Computed values

crystal; symmetry; system; method; remark; result; experimental value
HfWNi4; C2/m; (100) surface, 11.7 Å film; PBE; -; average DOS within approximately ±0.2 eV of the Fermi level 0.681 states/eV per atom; -
CoNiB2; Amm2; (010) surface, 4.3 Å film; PBEsol; -; specific surface energy 3.25 J/m2; -
Cs2Y2Hg2Se5S; Amm2; -; MS2; doubtful: it includes the strain energy of another functional's geometry; energy of mixing ΔE_mix (reference states: CsYHgSe3 and CsYHgS3, both in space group Cmcm) 0.134 meV per atom; -
copper antimony disulfide (CuSbS2); Pmn21, No. 31; -; PBEsol; -; "a-axis length 3.873 Å; lattice parameter b 10.78 Å; c lattice constant 3.873 Å; calculated density 5.121 g/cm^3; mean NN distance 2.402 Å; closest atom–atom distance 2.245 Å"; CuSbS2 (chalcostibite, Pnma): density = 4.959 g/cm³ (natural mineral, specific gravity)
(110) FeRu2Sn surface; Fm-3m, No. 225; 4.3 Å film; PBEsol; -; electron work function 4.66 eV; -
MgO2Zn; Cm, No. 8; -; LDA; -; theoretical bandgap 2.07 eV; MgO2Zn (alloy, P63mc): band gap = 4.5 eV (film)
cesium iodide (CsI); Fm-3m, No. 225; (001) surface plane, 3.8 Å film; HSE06@PBE; -; ionisation energy 6.00 eV; CsI (Pm-3m): ionisation energy = 6.45 eV (photoelectric threshold)
aluminum antimonide (AlSb); I-4m2, No. 119; neutral antimony-site vacancy, under +1.6% of biaxial strain in the (001) plane, 54-atom cell; WC; doubtful; "net spin magnetisation per cell 0.500 μ_B; largest atomic spin magnetic moment 0.077 μ_B"; -
BiSbSnTe4; R3m, No. 160; -; r2SCAN+rVV10; -; average electron effective mass 0.15 m_0; -
boron antimonide (BSb); F-43m, No. 216; (110) surface plane, 7.5 Å film; r2SCAN+rVV10; -; electron affinity (EA) 4.57 eV; -
Hf2TaNbC4; C2/m; neutral C vacancy (site 4 of 4), 32-atom cell; PBEsol; -; average DOS within approximately ±0.4 eV of the Fermi level 0.294 states/eV per atom; -
Al2CuNi; P4/mmm, No. 123; -; PBE; -; average DOS within approximately ±0.2 eV of the Fermi level 0.236 states/eV per atom; -
(010) cotunnite strontium fluoride surface; -; 5.7 Å film; PBEsol; -; specific surface energy 0.65 J/m2; SrF2 (fluorite, Fm-3m): surface energy = 0.26 J/m² (controlled cleavage)
niobium oxide diiodide (NbOI2); C2, No. 5; free-standing 2D crystal, 2 layers; r2SCAN+D3(BJ); -; "mean NN distance 2.332 Å; thickness between the outermost atoms 12.04 Å; mean interlayer distance 7.449 Å"; -
HfSSe; P21/m, No. 11; free-standing 2D crystal, 2 layers; r2SCAN; -; electron affinity (EA) 5.08 eV; -
magnesium oxide (MgO); Fm-3m, No. 225; neutral magnesium-site vacancy, 54-atom cell; PBE; -; "average displacement of first-nearest-neighbor atoms away from the defect site 0.116 Å; displacement d_max of the most displaced host atom 0.116 Å"; -